DFT results

DFT (PBEsol) gives orthorhombic In$_{4}$SiGeS$_{2}$Te$_{4}$ in Amm2, #38 (at a pressure of 0.5 GPa) a lattice constant a of 5.890 Å, a lattice constant b of 5.883 Å, a lattice constant c of 17.54 Å, a density of 6.198 g/cm³, a mean distance to the nearest neighbour of 2.747 Å and a shortest distance from Si to its first shell of neighbours of 2.324 Å.
PET-MAD-S 1.6 (machine-learned potential) gives tetragonal Zr$_{2}$TiCu in P4$_{2}$/mmc, #131 a formation energy of 0.03 eV per atom.
DFT (PBEsol) gives RbInTe2 in I4/mcm (remark: without LO-TO splitting) a highest zone-center phonon of 183 cm⁻¹.
DFT (r2SCAN) predicts that Mg3AuGa3Ge2 in P-62m has a density of 6.331 g/cm³, a mean distance to the nearest neighbour of 2.648 Å, a lattice constant a of 6.802 Å, a lattice constant c of 4.086 Å and a mean distance from the Au site to its 9 nearest neighbours of 2.702 Å.
vdW-DF-cx predicts that hexagonal WTe$_{2}$ in P$\bar{6}$m2, #187 has a computed smallest direct gap of 0.991 eV.
MEAM (force field) predicts that L12 TiPd$_{3}$ (uniaxial strain ∥ [111]: +3%) (remark: without LO-TO splitting) has a highest zone-center phonon of 263 cm⁻¹.
In the lab, unstrained MnFe2Si (Fm-3m) shows a saturation moment per atom of 0.625 μB (isothermal magnetization at 100 K). AM05 predicts that cubic MnFe$_{2}$Si in Fm$\bar{3}$m, #225 (uniaxially strained by +1.5% along [001], zero transverse strain) has a magnetic moment of 0.75 μB per atom.
AM05 gives tetragonal Nb$_{2}$MoPt in P4/mmm, #123 a volume of 16.4 Å³ per atom.
MS0 gives hexagonal Au$_{3}$Al in P6$_{3}$/mmc, #194 a density of states within about 0.2 eV of the Fermi level of 0.295 states/eV per atom.
PET-OMAD-S (machine-learned potential) gives rhombohedral Sc$_{2}$InAlN$_{4}$ in R$\bar{3}$m, #166 (remark: without LO-TO splitting) a highest zone-center phonon of 665 cm⁻¹.
GFN1-xTB (tight binding) predicts that trigonal InGa$_{5}$P$_{5}$Sb in P3m1, #156 has a volume of 23.8 Å³ per atom.
optPBE-vdW gives tetragonal Li$_{3}$PSe$_{4}$ in I$\bar{4}$2m, #121 (remark: without LO-TO splitting) a highest zone-center phonon of 406 cm⁻¹.